crystal	space group	case	functional	remark	calculated E_gap [eV]	experimental value
InAlP2	P3m1	(11-20) surface, 10.0 Å film	HSE06@PBE	-	2.14	In0.5Al0.5P (zincblende random alloy, F-43m): smallest direct gap = 2.6 eV (film, low-temperature optical absorption)
PbGe	F-43m	(110) surface, 11.4 Å film	PBE+D3(BJ)	-	0.00	-
BiClTe	P6₃mc	two-dimensional crystal, 2 ML	PBE+D3(BJ)	-	1.06	bulk BiClTe (polar hexagonal layered, P63mc): band gap = 0.7 eV (optical spectroscopy)
In	-	(0001) slab, approximately 8 Å thick	DFT-PBE	-	0.00	-
CdI2-type Se₂Sn	-	two-dimensional crystal, 4 ML	HSE03	-	1.02	Se2Sn (P-3m1): band gap = 1.0 eV (n-type)
ClGaTe	Pnnm	two-dimensional crystal, 2 ML	HSE06@PBE	-	3.08	-
LuN	-	(001) slab, thickness of about 10 Å, with substitution of the outermost Lu by Sc	DFT-PBE	doubtful	0.30	-
galena (PbS)	Fm3̄m	(001)-oriented surface, film 12.0 angstroms in thickness	DFT-r2SCAN	-	1.69	bulk PbS (Fm-3m): band gap = 0.41 eV (bulk)
BiInSe₃	R3m	two-dimensional crystal, 2 ML	DFT (LDA)	-	0.72	BiInSe3 (alloy, R-3m): band gap = 0.85 eV (film, optical)
orthorhombic IrSi(100)	-	film 11.1 angstroms in thickness	DFT-PBEsol	-	0.00	-
Pb₅S₄Te(110)	I4/m	film 6.7 angstroms in thickness	DFT-PBEsol	-	0.78	-
Si3N4	-	(0001) film, about 7 Å thick, with P for the outermost N	DFT (LDA)	-	1.36	-
Ga₃In₃Se₅Te	Cm	-	PBE+D3(BJ)	-	0.43	-
LiCa4GaAs4	Cm	-	DFT-PBE	-	0.25	-
1T-S₂Sn	-	-	HSE06@PBE	-	2.04	band gap = 2.3 eV (hexagonal)
GaTe	-	two-dimensional crystal	DFT-PBEsol	-	1.54	-
NSc	-	(001) slab, thickness of about 9 Å, with substitution of the outermost Sc by In	HSEsol	-	1.21	-
CoCuNi(112̄0)	P3m1	film 6.2 angstroms in thickness	RPBE	-	0.00	-
Al₃GaIn₂N₁₂Sc₄Y₂	C2	-	B3LYP	-	3.25	-
Ru₂SSb₂Te(001)	P2₁	film 12.0 angstroms in thickness	DFT-PBE	-	0.00	-
In₄SSeTe₂	Cm	two-dimensional crystal, 2 ML	r2SCAN+D3(BJ)	-	1.09	-
BaHSiTl(112̄0)	P3m1	film 11.3 angstroms in thickness	HSE06@PBE	-	0.80	-
SrPd2P2	I4/mmm	-	DFT-PBEsol	-	0.00	band gap = 0 eV (a metal, no gap)
LaO₈Si₂Ta	I4̄m2	-	PW91	-	3.03	-